Computed values

PBEsol run on Li2CuBi (F-43m) finished: E_form = -0.3 eV per atom
PBEsol run on Hf2CB (I4_1/amd) finished: C33 = 480.4 GPa, C44 = 114.8 GPa, Poisson's ratio (Voigt–Reuss–Hill average) = 0.225, polycrystalline longitudinal sound velocity = 5.717 km/s, polycrystalline transverse sound velocity = 3.406 km/s, ΘD (elastic) = 478.7 K
HSE06 run on MgHg2BeTe4 (P-4m2) (remark: without LO-TO splitting) finished: highest phonon wavenumber at q = 0 (without LO–TO splitting) = 427 1/cm
PBEsol run on SrSbNO2 (Ima2) finished: average volume per atom = 13 A^3/atom
HSEsol run on LaAu2Sn2 (I4/mmm), keeping the LaAu2Ge2 lattice (remark: without LO-TO splitting) finished: highest phonon wavenumber at q = 0 (without LO–TO splitting) = 287 1/cm
HSE06 run on Zr2TiCu (P4/mmm), +3% (100) biaxial strain, out-of-plane dimension fixed finished: DOS within ~0.2 eV of EF = 0.568 states/eV per atom, Fermi-surface average of vF = 3.227 10⁵ m/s, E(ε) − E(0) = 24.54 meV atom⁻¹, mean in-plane stress σ∥ (positive = tensile) = 6.650 GPa
HSE12s run on HfTaTi4 (C2/m) finished: theoretical band gap = 0.0 eV
r²SCAN run on ordered Rb2Se0.5Te0.5 (P4/mmm) finished: E_form = -1.2 eV per atom
r²SCAN run on ordered Ga0.625Al0.375Sb0.5As0.5 (Amm2), under uniaxial strain of -3% in the [100] direction (remark: without LO-TO splitting) finished: highest phonon wavenumber at q = 0 (without LO–TO splitting) = 357 1/cm
r²SCAN run on CsNaSe (P4/nmm) finished: average volume per atom = 34 A^3/atom; vs measured: volume = 33.56 Å³/atom (diffraction)
r2SCAN+SOC run on IrCu2 (Immm) finished: E_form = 0.1 eV per atom
LDA run on rock-salt InTe (remark: without LO-TO splitting) finished: highest phonon wavenumber at q = 0 (without LO–TO splitting) = 93 1/cm